DFT results

We ran DFT-PBE on Ba4Zr3SnO12 (P4/mmm, #123) and found that its calculated band gap is 2.84 eV. When WMo3N4 (C2/m, #12) is calculated with PET-OMat-S (machine-learned potential), the Hill shear modulus is 216.4 GPa, the aggregate Young's modulus Y (VRH) is 537.5 GPa, the VRH Poisson's ratio is 0.242, the polycrystalline P-wave velocity is 7.651 km/s, the transverse wave speed cT in a polycrystalline solid is 4.463 km/s and the ΘD (elastic) is 682.2 K. When InGa2Sb2As (Imm2, #44) is calculated with LAK (remark: doubtful: it includes the strain energy of another functional's geometry), the ΔHf is -0.30 eV atom⁻¹. We ran DFT-PBE on CO2 (C2/c, #15) and found that its average distance from the C site to its 4 nearest neighbors is 1.398 Å. When CoRuAl2 (P4/mmm, #123) is calculated with PET-OMat-S (machine-learned potential), the ΔHf is -0.61 eV atom⁻¹. We ran DFT-PBEsol on Pb2TiSnO6 (I4mm, #107) (-1% equibiaxial strain in (001)) and found that its unit-cell parameter a is 5.597 Å, its unit-cell parameter c is 8.185 Å, its density is 8.768 g/cm3, its avg. NN distance rNN is 2.063 Å, its minimum distance from O to its nearest neighbors is 1.866 Å and its maximum distance from O to its first-shell neighbors is 2.116 Å. When NbPt2Te6 (C2/m, #12) is calculated with PBE+D3(BJ), the ΔHf is -0.26 eV atom⁻¹. We ran DFT-PBEsol on MnS (P63/mmc, #194) and found that its cell volume per atom is 13.4 Å^3/atom. Experiment gives MnS (F-43m) a volume of 21.95 Å³/atom (diffraction).